infinite-layer CaCuO₂ was studied in HSE, where its average volume per atom equals 11.7 Å³ per atom.

Cu2GeSe3 (Cc) was studied in HISS, where its average volume per atom equals 21.6 Å³ per atom. In experiments on it, the volume is 21.48 Å³/atom (293 K, diffraction).

Ir₂Cu intermetallic (I4/mmm) was studied in LDA, where its average volume per atom equals 13.0 Å³ per atom.

Ga₂S₅ (gallium sulfide) (C2/m) was studied in HSE06+D3(BJ), where its average volume per atom equals 20.3 Å³ per atom.

Within r²SCAN, SrCaGe₂TeS₃ (Pm) is found to have an average volume per atom of 26.4 Å³ per atom.

Within r²SCAN, ordered InSb₀.₂₅P₀.₇₅ (Cm) is found to have an average volume per atom of 27.9 Å³ per atom.

Within HSE, Cd₄Zn₂STe₅ (P3m1) is found to have an average volume per atom of 31.6 Å³ per atom.

Hf₂SnSb₃ (hafnium tin antimonide) (P4̄m2) was studied in HSE, where its average volume per atom equals 23.6 Å³ per atom.